When AuAt (F-43m, #216) is calculated with GGA-PBEsol, the bulk modulus is 43 GPa.

When Ca3SiO (Imma, #74) (under biaxial strain of +1% in the (001) plane) is calculated with PET-MAD-S 1.6 (machine-learned potential), the average volume per atom is 21.0 A^3/atom. Experiment gives unstrained Ca3SiO (Pnma) a volume of 20.98 Å³/atom (diffraction).

We ran GGA-PBEsol on the Pt-Rh-In compound PtRhIn2 (P4/mmm, #123) and found that its resistivity ρ at 300 K is 8.6 micro-ohm cm.

When zinc aluminum hafnium nitride (ZnAl2HfN4) (I-42m, #121) is calculated with r2SCAN+SOC, the hole effective mass m_h* harmonically averaged over directions is 2.159 m0.

We ran GGA-PBEsol on TaRh (P4/mmm) (on the lattice of VRh) (remark: without LO-TO splitting) and found that its top zone-centre optical mode is 283 cm⁻¹.

When the Hg-Sn compound Hg7Sn (Fm-3m, #225) is calculated with r²SCAN, the average DOS within approximately ±0.2 eV of the Fermi level is 0.310 states/eV per atom.

We ran GGA-PBEsol on rubidium potassium sulfide (RbKS5) (Cm, #8) (under 1.5 GPa) (remark: without LO-TO splitting) and found that its top zone-centre optical mode is 478 cm⁻¹.

When TiTa2Sb (P42/mmc) (on the lattice of TiV2Sb) is calculated with HSE, the average DOS within approximately ±0.2 eV of the Fermi level is 0.606 states/eV per atom.

We ran LDA on potassium lithium antimonide (KLi2Sb) (R-3m, #166) and found that its calculated lowest direct bandgap is 0.659 eV.

We ran mBJ on HgLiAgSiTe4 (I-4, #82) and found that its calculated lowest direct bandgap is 1.048 eV.

When ScZrZn2 (Amm2) is calculated with HSE (remark: doubtful: it includes the strain energy of another functional's geometry), the formation energy from the elements is -0.25 eV atom⁻¹.

When GaAlN2 (Cm) is calculated with GGA-PBEsol, the lowest optical phonon frequency at Γ (imaginary shown as negative) is 152.0 cm⁻¹, the mean high-frequency relative permittivity is 5.169 and the isotropically averaged refractive index n(λ → ∞) is 2.274. Experiment gives Al0.5Ga0.5N (alloy, P63mc) an electronic permittivity of 4.4 (film, in the basal plane, infrared ellipsometry).